Calculated properties

According to DFT (r2SCAN), ZnY<sub>2</sub>Sb<sub>4</sub> (space group P-4m2) has a volume of 26.4 Å3/atom. According to AM05, B8 aluminum arsenide (+2% biaxial strain in the (0001) plane, other dimensions held) has a calculated band gap of 0.00 eV. In the lab, unstrained AlAs (F-43m) shows a band gap of 2.16 eV (298 K). According to MACE-MPA-0+D3(BJ) (machine-learned potential), SnCl<sub>3</sub>Br (space group Pmn2<sub>1</sub>) (at 1 GPa) has a volume of 31.0 Å3/atom. According to SCAN+rVV10, Ge3Si3N8 (space group R3) (+0.75% biaxial strain in the (0001) plane) has a calculated lowest direct bandgap of 3.351 eV. According to GW (G0W0@r2SCAN), C<sub>9</sub>H<sub>5</sub>N (space group P-1) (at 1 GPa) has a calculated band gap of 5.03 eV. According to DFT (LDA), KMn2F7 (space group Cmmm) has an electronic DOS in a window of about ±0.2 eV centered on the Fermi energy of 0.189 states/eV per atom, a degree of spin polarisation around E<sub>F</sub> of 100 % and a maximum atom-resolved spin moment of 3.647 Bohr magnetons. At the DFT-PBEsol level, Bi<sub>2</sub>FeIrO<sub>8</sub> (space group Cmmm) shows an electronic DOS in a window of about ±0.4 eV centered on the Fermi energy of 0.618 states/eV per atom, a degree of spin polarisation around E<sub>F</sub> of -18.94 % and a maximum atom-resolved spin moment of 2.890 Bohr magnetons. According to DFT-PBEsol, FeTa<sub>5</sub> (space group Cmmm) (spins ferromagnetic) has an electronic DOS in a window of about ±0.4 eV centered on the Fermi energy of 0.928 states/eV per atom, a degree of spin polarisation around E<sub>F</sub> of 2.81 % and a maximum atom-resolved spin moment of 0.369 Bohr magnetons. According to DFT (r2SCAN), Ga<sub>2</sub>MgSe<sub>3</sub>Te (space group C2) has a calculated band gap of 1.90 eV. At the r2SCAN+D3(BJ) level, TaMo3Se6Te2 (space group P3m1) shows a calculated band gap of 0.00 eV. According to PET-OMat-S+D3(BJ) (machine-learned potential), Li<sub>2</sub>Mg<sub>2</sub>Sr<sub>3</sub>As<sub>4</sub> (space group P-3m1) has a lowest optical phonon frequency at Γ (imaginary shown as negative) of 62.76 cm-1. According to MEAM (force field), D022 Pt<sub>3</sub>V (-2% uniaxial strain along [001]) has a volume of 14.4 Å3/atom. Experimentally, unstrained Pt3V (I4/mmm) has a volume of 14.58 Å³/atom (diffraction). At the DFT (r2SCAN) level, ordered NiSi<sub>0.5</sub>Ge<sub>0.5</sub> (space group Fm-3m) (at 4 GPa) shows a calculated band gap of 0.00 eV. At the r2SCAN+D3(BJ) level, AsSe (space group P21/c) (+1% uniaxial strain along [010]) shows an electron effective mass m* of 0.60 mₑ. According to SevenNet-0 (machine-learned potential), SbGaCl6 (space group R-3) has a formation energy from the elements of -0.95 eV atom⁻¹. At the DFT (r2SCAN) level, AlIn<sub>2</sub>MgCa (space group I-4m2) shows a volume of 24.9 Å3/atom.